We ran PBE+D3(BJ) on SnSSe [R3m, rhombohedral] and found that its DOS near E$_{F}$ (about ±0.2 eV) is 0.325 states/eV per atom and its ⟨v$_{F}$⟩ is 5.606 10⁵ m/s. When D022 TiAl$_{3}$ is calculated with PBE+SOC, the DOS near E$_{F}$ (about ±0.2 eV) is 0.432 states/eV per atom and the ⟨v$_{F}$⟩ is 4.721 10⁵ m/s. We ran optB88-vdW on ZnAuAg$_{2}$ [Pmm2, orthorhombic] and found that its DOS near E$_{F}$ (about ±0.2 eV) is 0.266 states/eV per atom. We ran r2SCAN+rVV10 on ZrTiSiGe [Pm] and found that its DOS near E$_{F}$ (about ±0.2 eV) is 0.243 states/eV per atom. We ran revPBE on FeCo6Pt [P4/mmm] and found that its DOS near E$_{F}$ (about ±0.2 eV) is 1.138 states/eV per atom, its spin polarisation in the vicinity of the Fermi level is -66.27 % and its maximum site-projected spin moment is 2.522 Bohr magnetons. When NiCuAl$_{2}$ [P4/mmm, tetragonal] (+2.4% (001) biaxial strain) is calculated with DFT-PBEsol, the DOS near E$_{F}$ (about ±0.2 eV) is 0.257 states/eV per atom, the ⟨v$_{F}$⟩ is 8.743 10⁵ m/s and the strain energy is 5.781 meV atom⁻¹. When HfVNb$_{2}$Si$_{4}$ [Pmmm, orthorhombic] (under 20 GPa) is calculated with revPBE, the DOS near E$_{F}$ (about ±0.2 eV) is 0.514 states/eV per atom. We ran DFT-PBEsol on a sheet of TaS2 and found that its DOS near E$_{F}$ (about ±0.2 eV) is 0.735 states/eV per atom and its mean in-plane stiffness (2D Young's modulus) is 107.2 N/m. We ran PBE+D2 on 1T-TiSe2 [P-3m1] (-0.75% biaxial strain in the (0001) plane) and found that its DOS near E$_{F}$ (about ±0.2 eV) is 0.316 states/eV per atom and its ⟨v$_{F}$⟩ is 4.361 10⁵ m/s. We ran DFT-PBE on In$_{3}$AlNSb$_{3}$ [Pmm2, orthorhombic] (-1% (001) biaxial strain) and found that its DOS near E$_{F}$ (about ±0.2 eV) is 0.238 states/eV per atom, its strain energy is 1.194 meV atom⁻¹ and its average in-plane normal stress (+ tensile, − compressive) is -0.632 GPa. Measurements on Ir (Fm-3m) find a shear modulus of 208 GPa (293 K), a Young's modulus of 530 GPa (fcc, 298 K, annealed), a C11 of 580 GPa (fcc, 298 K) and a C12 of 242 GPa (single crystal, 300 K). When fcc Ir [Fm-3m] is calculated with rev-vdW-DF2, the DOS near E$_{F}$ (about ±0.2 eV) is 0.914 states/eV per atom, the ⟨v$_{F}$⟩ is 7.878 10⁵ m/s, the G$_{H}$ is 236.2 GPa, the Young's modulus (Voigt–Reuss–Hill average) is 583.3 GPa, the elastic stiffness coefficient c$_{11}$ is 617.4 GPa and the elastic stiffness coefficient c$_{12}$ is 241.0 GPa. We ran DFT-PBE on TiPtSi$_{2}$ [P2$_{1}$/m, monoclinic] (+2.25% biaxial strain in (001), no Poisson relaxation) and found that its DOS near E$_{F}$ (about ±0.2 eV) is 0.378 states/eV per atom. When MnCoPdNi [Pmmm, orthorhombic] (-1% (100) biaxial strain) is calculated with DFT-PBE, the DOS near E$_{F}$ (about ±0.2 eV) is 1.045 states/eV per atom, the ⟨v$_{F}$⟩ is 2.708 10⁵ m/s, the spin polarisation in the vicinity of the Fermi level is -44.36 %, the maximum site-projected spin moment is 3.371 Bohr magnetons, the strain energy is 1.670 meV atom⁻¹ and the average in-plane normal stress (+ tensile, − compressive) is -1.869 GPa. When IrCoNi$_{2}$Si$_{4}$ [Pm, monoclinic] (+1.2% (001) biaxial strain) is calculated with SCAN, the DOS near E$_{F}$ (about ±0.2 eV) is 0.324 states/eV per atom. We ran DFT (LDA) on SnS [P63/mmc] and found that its DOS near E$_{F}$ (about ±0.2 eV) is 0.214 states/eV per atom, its ⟨v$_{F}$⟩ is 6.846 10⁵ m/s and its ΔE relative to Pnma is 122.9 meV atom⁻¹. We ran DFT-r2SCAN on NbW$_{2}$Mo [Pm, monoclinic] and found that its DOS near E$_{F}$ (about ±0.2 eV) is 0.390 states/eV per atom and its ⟨v$_{F}$⟩ is 7.785 10⁵ m/s. We ran DFT (LDA) on CoAuNi2Si4 [Pm] (-2% biaxial strain in the (001) plane) and found that its DOS near E$_{F}$ (about ±0.2 eV) is 0.321 states/eV per atom. We ran DFT-PBEsol on AsNbS$_{4}$ [Cm, monoclinic] and found that its DOS near E$_{F}$ (about ±0.2 eV) is 0.131 states/eV per atom. In the lab, CrTe (P63/mmc) shows an ordered moment of 2.45 μB (NiAs type, for Cr). When NiAs-type CrTe is calculated with DFT (LDA), the DOS near E$_{F}$ (about ±0.2 eV) is 0.573 states/eV per atom, the ⟨v$_{F}$⟩ is 3.530 10⁵ m/s, the spin polarisation in the vicinity of the Fermi level is 40.38 % and the maximum site-projected spin moment is 3.345 Bohr magnetons. We ran DFT-r2SCAN on Au5Sn [R32] and found that its DOS near E$_{F}$ (about ±0.2 eV) is 0.265 states/eV per atom. When SiZrN$_{2}$ [P4/mmm, tetragonal] is calculated with rev-vdW-DF2, the DOS near E$_{F}$ (about ±0.2 eV) is 0.416 states/eV per atom and the ⟨v$_{F}$⟩ is 7.140 10⁵ m/s. When FeCoPtNi [Pmmm, orthorhombic] (-1% (001) biaxial strain) is calculated with DFT (LDA), the DOS near E$_{F}$ (about ±0.2 eV) is 0.778 states/eV per atom, the spin polarisation in the vicinity of the Fermi level is -27.85 % and the maximum site-projected spin moment is 2.760 Bohr magnetons. When AuIn$_{4}$ [Ccce, orthorhombic] (-2% (010) biaxial strain) is calculated with SCAN, the DOS near E$_{F}$ (about ±0.2 eV) is 0.387 states/eV per atom. We ran DFT-PBE on TiCoSi [P-62m] and found that its DOS near E$_{F}$ (about ±0.2 eV) is 0.730 states/eV per atom.